ordered Ta0.75Nb0.25C [P-6m2] / r2SCAN meta-GGA / lattice constant a: 3.699 Å / lattice constant c: 8.844 Å
CGeSi2 [Cm] / DFT (PBEsol) / lattice constant a: 12.60 Å / lattice constant b: 3.450 Å / lattice constant c: 6.121 Å / density: 3.885 g/cm³ / mean distance to the nearest neighbour: 2.039 Å / β of the conventional cell: 115.2 °
CdS [Imm2], As substituting for S, under +0.75% of biaxial strain in the (110) plane, 12.5% As / DFT (PBEsol) / lattice constant a: 4.130 Å / lattice constant b: 4.155 Å / lattice constant c: 5.877 Å / mean distance from the doped site to its 4 nearest neighbours: 2.569 Å / change in volume per atom: 0.858 %
I2O6Zn [P21] / r2SCAN meta-GGA / lattice constant a: 5.497 Å / lattice constant b: 5.119 Å / lattice constant c: 9.423 Å / β of the conventional cell: 90.54 ° [experiment: a = 5.465, b = 10.952, c = 5.129 Å (monoclinic, 300 K, c setting, powder XRD, on the paper's own axes)]
ordered Al0.25In0.75P0.5As0.25Sb0.25 [Pm] / r2SCAN meta-GGA / lattice constant a: 7.341 Å / lattice constant b: 4.237 Å / lattice constant c: 7.404 Å / β of the conventional cell: 109.3 °
WSSe [R3m] / PBE+D3(BJ) / lattice constant a: 3.220 Å / lattice constant c: 18.62 Å
Co2W [Fd-3m] / DFT (PBEsol) / lattice constant a: 6.529 Å / density: 14.40 g/cm³ / mean distance to the nearest neighbour: 2.441 Å / mean distance from Co to its 6 nearest neighbours: 2.309 Å
AlB2N2P [Imm2] / DFT (PBEsol) / lattice constant a: 2.662 Å / lattice constant b: 2.928 Å / lattice constant c: 13.91 Å / density: 3.297 g/cm³ / mean distance to the nearest neighbour: 1.690 Å / shortest distance between two atoms: 1.572 Å
SSn3Te2 [P-3m1] / DFT (PBE) / lattice constant a: 4.388 Å / lattice constant c: 10.78 Å
ScGaAl2N4 [Pm] / r2SCAN meta-GGA / lattice constant a: 5.151 Å / lattice constant b: 3.220 Å / lattice constant c: 5.597 Å / density: 4.019 g/cm³ / mean distance to the nearest neighbour: 1.916 Å / β of the conventional cell: 90.18 °
Al2Ga3InN6 [Cm], Ge dopant on a Ga site (GeGa) (site 3 of 3), 11.1% Ge / DFT (PBE) / lattice constant a: 12.03 Å / lattice constant b: 3.243 Å / lattice constant c: 7.732 Å / mean distance from the doped site to its 4 nearest neighbours: 1.927 Å / change in volume per atom: 0.845 %
rubidium bromide [P4/mmm], Se dopant on a Br site (SeBr), under +1% of biaxial strain in the (001) plane, 6.25% Se / DFT-LDA / lattice constant a: 4.007 Å / lattice constant c: 3.919 Å / mean distance from the doped site to its 8 nearest neighbours: 3.456 Å / change in volume per atom: -0.899 %